Simulation summary

ordered Ba0.5Sr0.5TiO3 (No. 123), under +6.75% shear between [110] and [001] by DFT-LDA → calculated band gap 1.50 eV; vs measured: Ba0.5Sr0.5TiO3 (alloy, Pm-3m): band gap 3.46 eV (film, optical absorption edge)